Simulation summary

Q: What does vdW-DF2 give for trigonal As2 Co1 Ni1 (P-3m1, #164) (ε_[11-20] = -2.4%, uniaxial)?
A: The atomic volume is 15.6 Å3/atom.

Task: estimate the r²SCAN result for tetragonal Al1 As2 Sc1 (P4/mmm, #123) (remark: doubtful).
Answer: density of states within about 0.2 eV of the Fermi energy 0.167 states/eV per atom

Task: estimate the PBE+D3(BJ) result for AlB5As6 (Amm2).
Answer: ρ<sub>calc</sub> 3.961 g/cm^3, mean nearest-neighbour distance 1.979 angstrom, length of lattice vector a 7.031 angstrom, cell length b 3.452 angstrom, lattice parameter c 18.33 angstrom and first-shell ⟨d⟩ at the As site 1.977 angstrom

Task: estimate the PBEsol0 result for orthorhombic silicon disulfide.
Answer: theoretical minimum direct band gap 4.820 eV

Q: What does CHGNet 0.3.0 (machine-learned potential) give for anatase titanium dioxide (I4<sub>1</sub>/amd, #141) (ε_[110] = +1%, uniaxial)?
A: The strain-induced change in total energy is 0.397 meV/atom and the uniaxial stress (tension positive) is 1.141 GPa.

Q: What does GGA-PBE give for hexagonal Ag3 Bi1 Ca3 P2 (P-6, #174)?
A: The lowest optical-branch frequency at the BZ center (negative for an imaginary mode) is 57.92 cm^-1.

Task: estimate the r²SCAN result for tetragonal Hf1 O6 Pb2 Sn1 (P4/mmm, #123) (pressurized to 5 GPa).
Answer: length of lattice vector a 4.074 angstrom, lattice parameter c 8.089 angstrom, ρ<sub>calc</sub> 9.990 g/cm^3, mean nearest-neighbour distance 2.192 angstrom, shortest bond length from Hf to its first coordination sphere 2.037 angstrom and distance from hafnium to the furthest atom in its first coordination sphere 2.037 angstrom

Q: What does LDA give for a sheet of Mo1 Se4 W1 (+3% in-plane biaxial strain)?
A: The E<sub>vac</sub> − E<sub>CBM</sub> is 4.16 eV.

Task: estimate the GGA-PBE result for NiAl (R-3m) (-1.6% uniaxial strain along [1-100]).
Answer: theoretical bandgap 0.00 eV
Experiment gives unstrained NiAl (CsCl structure, Pm-3m) a band gap of 0 eV (metallic, no gap).

Q: What does LDA give for monoclinic Al1 Ga1 N6 Sc4 (C2/m, #12) (remark: doubtful: it includes the strain energy of another functional's geometry)?
A: The formation energy is -1.88 eV per atom.

Q: What does r2SCAN+D4 give for hexagonal Al1 Ga1 In2 S6 (P-6m2, #187) (remark: doubtful: it includes the strain energy of another functional's geometry)?
A: The formation energy is -0.85 eV per atom.

Task: estimate the MACE-MPA-0 (machine-learned potential) result for MnFeCo3Pd3 (P4mm).
Answer: atomic volume 13.4 Å3/atom

Task: estimate the PET-OMat-S (machine-learned potential) result for SiSn (F-43m) (+2% uniaxial strain along [111], other dimensions held) (remark: without LO-TO splitting).
Answer: highest optical phonon frequency at Γ 330 cm^-1

Task: estimate the GW (G₀W₀@PBE) result for tetragonal Mg1 Se2 Zn1 (P-4m2, #115) (+1% isotropic strain within the (100) plane).
Answer: theoretical bandgap 2.65 eV

Task: estimate the GGA-PBEsol result for cubic cadmium selenide (F-43m, #216).
Answer: theoretical bandgap 0.47 eV
In the lab, it shows a band gap of 1.7 eV (sphalerite, 300 K, direct).

Q: What does MACE-MPA-0 (machine-learned potential) give for trigonal Al1 As2 In2 N1 (P3m1, #156) (remark: without LO-TO splitting)?
A: The highest optical phonon frequency at Γ is 494 cm^-1.

Task: estimate the r²SCAN result for β-Cu2P2O7 (C2/m).
Answer: magnetization M 0.18 Bohr magnetons per atom

Q: What does GGA-PBEsol give for HfTiSi2O8 (I-4m2)?
A: The atomic volume is 10.3 Å3/atom.

Q: What does MS2 give for rhombohedral NiO (nickel oxide) (R-3m, #166)?
A: The effective mass of electrons is 1.01 m_e.

Q: What does HSE06@PBE give for trigonal Ga4 S2 Se1 Te1 (P3m1, #156) (+1.6% isotropic strain within the (0001) plane)?
A: The theoretical minimum direct band gap is 0.862 eV.

Q: What does GGA-PBEsol give for tetragonal Ag1 Hf2 Sb3 (P-4m2, #115)?
A: The C<sub>33</sub> is 170.8 GPa and the C<sub>44</sub> is 35.56 GPa.

Task: estimate the LDA result for zinc-blende GaSb (F-43m) (remark: without LO-TO splitting).
Answer: highest optical phonon frequency at Γ 228 cm^-1
As measured, GaSb (F-43m) has a highest zone-centre phonon of 225.6 cm⁻¹ (zinc blende, Raman scattering).

Q: What does HSE give for Janus SnSSe (-0.5% isotropic strain within the (0001) plane)?
A: The theoretical bandgap is 1.41 eV.
In experiments on SnSSe (alloy, P-3m1), the band gap is 1.59 eV (nanostructure, diffuse reflectance).

Q: What does revTPSS give for NbNiSi (F-43m) (at 6 GPa)?
A: The atomic volume is 14.3 Å3/atom.